DFT results

Q: What does DFT-PBEsol give for Zn4Te3Se [#215]?
A: The Hill-averaged Poisson ratio is 0.300, the isotropic aggregate V_P is 3.899 km/s, the v_t (polycrystal) is 2.085 km/s and the Debye temperature Θ_D from the average sound velocity is 232.6 K.

Task: estimate the DFT-PBE result for F_O (next to 2 Nb) in TaNbO5 [#10] (1 out of 20).
Answer: ΔE_sub 0.0 eV

Q: What does DFT-r2SCAN give for gallium monoarsenide?
A: The cell length a is 5.667 Å.
Experimentally, GaAs (F-43m) has a = 5.65 Å (300 K).

Q: What does rev-vdW-DF2 give for SnSb2Se2Te2 [R3m]?
A: The cell length a is 4.231 Å, the c-axis lattice parameter is 40.69 Å, the crystal density is 6.123 g/cm³, the average nearest-neighbor distance is 2.948 Å and the avg. interlayer spacing is 13.56 Å.

Task: estimate the DFT-PBE result for the TiSiC2(11-20) surface [#186] (slab thickness = 6.4 Å).
Answer: electron affinity (EA) 3.6 eV

Q: What does DFT (LDA) give for the SnSiO4(110) surface [#141] (slab thickness = 4.6 Å) (remark: doubtful: it includes the strain energy of another functional's geometry)?
A: The E_surf is 1.4 J/m^2.

Task: estimate the GFN1-xTB (tight binding) result for Al3Ga3As4P2 [#8].
Answer: Hill shear modulus 31.80 GPa, Young's modulus E in the Hill approximation 81.93 GPa, maximum zone-centre vibrational frequency of the computational cell 389.5 1/cm and enthalpy of mixing ΔH_mix from the Cm end members AlGaAs2 and AlGaP2 -18.54 meV/atom

Q: What does optB88-vdW give for neutral V_Al in a sheet of aluminium nitride (N-rich case, periodic cell with 32 atoms) (remark: doubtful: it includes the strain energy of another functional's geometry)?
A: The defect formation energy is 7.7 eV.

Q: What does DFT-PBE give for CaMgGe [#216]?
A: The heat of formation is -0.5 eV per atom.

Q: What does DFT-r2SCAN give for TaNbW2O8 [Cmm2]?
A: The average DOS within approximately ±0.4 eV of the Fermi level is 0.344 states/eV per atom.

Task: estimate the r²SCAN+D3(BJ) result for a sheet of Hf2TiS6 [C2/m] (2 layers).
Answer: VBM depth below vacuum 6.5 eV

Task: estimate the GLLB-SC result for SnGeBi2Sb2Te8 [#12].
Answer: theoretical energy band gap 0.5 eV

Task: estimate the PET-OMat-S (machine-learned potential) result for spinel MgSc2Se4 [Fd-3m].
Answer: mean atomic volume 25 A^3/atom

Task: estimate the DFT (LDA) result for the (001) surface of α-MoSi2 [I4/mmm] (7.8 Å film).
Answer: average nearest-neighbor distance 2.508 Å, extent of the slab's atomic coordinates along the surface normal 6.229 Å and shortest interatomic distance 2.491 Å

Task: estimate the r²SCAN+D3(BJ) result for TaMoS3Te [#156] (remark: doubtful).
Answer: average DOS within approximately ±0.4 eV of the Fermi level 0.366 states/eV per atom

Q: What does rev-vdW-DF2 give for As_Se in lead monoselenide [#63] (1 out of 12)?
A: The ΔE_sub is 1.8 eV.

Q: What does HSE06@PBE give for neutral Sn_Hf in SnHf2SiO8 [#71] (calculated in a cell of 36 atoms)?
A: The theoretical maximum bandgap in the neighbourhood of the Fermi energy is 4.054 eV and the theoretical energy gap between occupied and unoccupied states is 4.054 eV.

Task: estimate the DFT-HSE06 result for Bi substituting for Se (site 2 of 2) in Cd5HgSe2Te4 [P3m1] (1 in 6) (remark: doubtful).
Answer: total spin magnetic moment of the cell 1 μ_B

Task: estimate the DFT-PBEsol result for MgZnSiO4 [I212121].
Answer: cell length a 6.514 Å, cell parameter along the b axis 6.830 Å and c-axis lattice parameter 7.132 Å

Q: What does DFT (LDA) give for a sheet of BN [P-6m2] (3 layers)?
A: The electron affinity (EA) is 1.8 eV.
Measurements on BN (cubic, F-43m) find an electron affinity of -0.3 eV.

Q: What does PBE+D3(BJ) give for BiSbSeTe2 [#160]?
A: The cell length a is 4.243 Å, the c-axis lattice parameter is 29.52 Å, the crystal density is 7.196 g/cm³, the average nearest-neighbor distance is 3.017 Å and the avg. interlayer spacing is 9.839 Å.

Task: estimate the PBE+D3(BJ) result for elemental selenium [#152].
Answer: mean atomic volume 24 A^3/atom
Experiment gives it a volume of 27.10 Å³/atom (diffraction).

Q: What does DFT-PBE give for the LaB5C(110) surface [#99] (slab thickness = 11.8 Å)?
A: The work function is 4.5 eV.

Task: estimate the DFT-PBEsol result for the (11-20) surface of layered LiCoO2 [R-3m] (8.4 Å film).
Answer: work function 4.4 eV
In experiments on LiCoO2 (R-3m), the work function is 4.36 eV (p-type).

Task: estimate the PBE0@PBE result for the (100) surface of Pb5Se3Te2 [C2/m] (6.4 Å film).
Answer: electron affinity (EA) 3.4 eV

Task: estimate the WC result for a neutral Cl vacancy (site 1 of 3) in Cs6Cl5Br [Cmmm] (24-atom cell) (remark: doubtful).
Answer: total spin magnetic moment of the cell 0.001 μ_B and largest atomic spin magnetic moment 0.000 μ_B

Q: What does DFT-PBEsol give for neutral V_Se (site 1 of 2) in SnPb5S4Se2 [#10] (24-atom cell, chemical potentials of the pure elements)?
A: The defect formation energy is 2.0 eV.

Task: estimate the GLLB-SC result for the (100) surface of KLi2PS4 [I-42m] (13.0 Å film).
Answer: theoretical min. direct gap 4.489 eV

Q: What does PBEsol+D3 give for the InAlN2(11-20) surface [#156] (slab thickness = 8.3 Å)?
A: The theoretical energy band gap is 1.0 eV.
In the lab, Al0.5In0.5N (alloy, wurtzite, P63mc) shows an optical gap of 2.56 eV (film, sputtered on sapphire, degenerate n-type 10^20-10^21 cm-3, Burstein-Moss shifted).

Task: estimate the DFT (LDA) result for a free-standing 2D crystal of PbBrI [#156] (4-layer) (remark: doubtful).
Answer: VBM depth below vacuum 6.8 eV

Task: estimate the optB88-vdW result for the Nb2AsP(010) surface [#44] (slab thickness = 3.4 Å).
Answer: electron affinity (EA) 5.1 eV

Q: What does MACE-MPA-0 (machine-learned potential) give for the Ni2GeSi(010) surface [#11] (slab thickness = 6.7 Å)?
A: The E_surf is 1.6 J/m^2.